| Crystal | Space group | System | Method | Result | experiment |
|---|---|---|---|---|---|
| TaNb2AsP2 | Imm2 | point defect As_i^{×}, 48-site supercell | DFT (r2SCAN) | largest host-atom relaxation distance 3.803 Å | - |
| MnFe3Al2B4 | Cm | - | DFT (r2SCAN) | magnetization M 0.50 μB per atom | Fe0.75Mn0.25Al0.5B (alloy, Cmmm): saturation moment per atom = 0.36 μB (2 K, SQUID saturation magnetization) |
| MgLaPdSi2 | I-4m2 | - | TASK | density of states N(E) averaged over approximately E_F ± 0.2 eV 0.234 states/eV per atom | - |
| Fe2Al | P-3m1 | (0001)-oriented surface, d_slab = 10.2 Å | DFT (LDA) | workfunction 4.18 eV | - |
| BaPd2Al5 | Immm | point defect v_Pd^{×}, relative to the pure elements, supercell of 32 atoms | DFT (PBEsol) | defect formation energy 2.69 eV | - |
| PbCd5Se6 | R3 | point defect v_Cd^{×} (site 2 of 3), relative to the pure elements, supercell of 24 atoms | hybrid DFT (HSE06) | defect formation energy 2.30 eV | - |
| Au2SnBi | P-6m2 | (11-20)-oriented surface, d_slab = 4.5 Å | DFT (r2SCAN) | density of states N(E) averaged over approximately E_F ± 0.2 eV 0.409 states/eV per atom | - |
| CsCaBr3 | Cmcm | (1 1 0)-oriented surface, d_slab = 12.4 Å | DFT (PBEsol) | ionization potential (IP) 6.36 eV | - |